Calculated properties

At the PBEsol level, tetragonal Fe2AgSe2 (I4/mmm) shows an electronic DOS in a window of about ±0.2 eV centered on the Fermi energy of 0.689 states/eV per atom, a spin polarization near the Fermi level of -17.93 %, a largest local magnetic moment (spin contribution) of 1.892 μB, a MCA energy (positive for easy-axis anisotropy) of 0.123 meV/atom, a MAE density (easy axis if positive) of 1.193 MJ/m³ and an element-resolved orbital moment for the most magnetic element of 0.053 μB.
At the r²SCAN level, monoclinic C12F8N4S2 (C2/m) (at a pressure of 3 GPa) shows a calculated band gap of 0.22 eV.
At the PBEsol level, monoclinic LiCuSnTe3 (P2_1/m) shows a mean atomic volume of 26.1 A^3/atom.
According to HSE06, cubic DyPtPb (F-43m) (constrained to the DyAuPb lattice) has a calculated band gap of 0.00 eV.
At the ωB97X level, monoclinic BaTa2Sb2O11 (Cm) shows a calculated band gap of 9.32 eV.
According to r²SCAN0, tetragonal K2LiScBr6 (I4/m) (biaxially strained by -0.75% in the (001) plane) has a calculated direct gap Eg,dir of 5.640 eV.
According to r²SCAN, tetragonal CsCuBr3 (I4/mmm) (+0.8% strain applied along the [001] axis) has an energy relative to the unstrained structure of 0.124 meV/atom and a tension-positive uniaxial stress of 0.190 GPa.
According to r²SCAN, triclinic C14H18Br2At2N2 (P-1) has a maximum distance from N to its first-shell neighbors of 1.355 angstrom.
According to r²SCAN, monoclinic CdSnAsSb (Cc) (+1% strain applied along the [001] axis) has a mean atomic volume of 31.7 A^3/atom.
According to r²SCAN+D3(BJ), tetragonal CS2 (P4_2/mnm) (at a pressure of 0.5 GPa) (remark: without LO-TO splitting) has a maximum zone-center phonon frequency (no LO-TO splitting) of 1542 cm^-1. Experimentally, CS2 (Cmce) at ambient pressure has a highest zone-centre phonon of 1530 cm⁻¹ (ATR infrared).
At the LDA level, tetragonal HfTiCu3 (P4mm) shows a magnetic moment of 0.02 μ_B/atom.
According to r²SCAN, trigonal Sn2C13Si (P3m1) has a density ρ of 4.785 g/cm3, a mean nearest-neighbour distance of 1.645 angstrom, a cell parameter a of 2.712 angstrom, a c lattice constant of 22.97 angstrom and a mean distance between the carbon site and the 4 closest atoms of 1.747 angstrom.
According to EAM (force field), Ti3MoPd2 (P-3m1) (at 4 GPa) has a mean atomic volume of 16.5 A^3/atom.
According to PBEsol, tetragonal B4NPAs2 (P-4m2) has a lowest optical phonon frequency at Γ (imaginary shown as negative) of 54.83 cm^-1, an absorption edge at α = 10 μm⁻¹ of 3.523 eV, a spectral reflectance at 589 nm of 28.56 %, a refractive index at 589 nm of 3.289, an extinction coefficient at 589 nm of 0.141 and a refractive index at 193 nm of 3.479.
At the r²SCAN level, tetragonal LiTiPb2O6 (I4/m) shows a spectral reflectance at 589 nm of 33.84 %, a refractive index at 589 nm of 1.825, an extinction coefficient at 589 nm of 1.747, a refractive index at 193 nm of 1.903 and an extinction coefficient at 193 nm of 0.826.
At the PET-MAD-S 1.6 (machine-learned potential) level, Mg2Pb2P3As (C2) (remark: without LO-TO splitting) shows a maximum zone-center phonon frequency (no LO-TO splitting) of 351 cm^-1.